Calculated properties

compound  symmetry  lab value  theory  E_form [eV atom⁻¹]
tetragonal sodium bismuth double tungstate  I-4  -  r2SCAN+rVV10  -2.20
tetragonal thorium nitride iodide  P4/nmm  -  HSE06+D3  -1.98
monoclinic AgTa4S8  Pm  -  r2SCAN+rVV10  -1.12
rhombohedral Rb3TlPb4O6  R3  -  r²SCAN  -1.27
φ-AgIn2  I4/mcm  -  r²SCAN  -0.05
tetragonal SrCaPd2H4  P4/mmm  -  r²SCAN  -0.59
alpha-anhydrous cadmium sulfate  -  formation enthalpy = -222.5 kcal/mol (298 K)  r2SCAN+rVV10  -1.58
hexagonal LaCdGa  P63mc  -  PBEsol  -0.54
Na3Nb3O6(BO3)2  P-62m  -  r²SCAN  -2.65
tetragonal Zr2RuH  I4/mcm  -  PBE  -0.40
Li2CuZn3  P-3m1  -  r²SCAN  -0.15
Li3Ga2  R-3m  -  r2SCAN+rVV10  -0.35
tetragonal La3ScSb2  P-4m2  -  r²SCAN  -0.98
cubic caesium hexafluoronickelate(IV)  Fm-3m  -  r2SCAN+U  -2.42
La2Pd2I  C2/m  -  r²SCAN  -1.04
indium monophosphide  -  formation enthalpy = -75 kJ/mol (298 K, thermochemical tables)  r2SCAN+rVV10  -0.35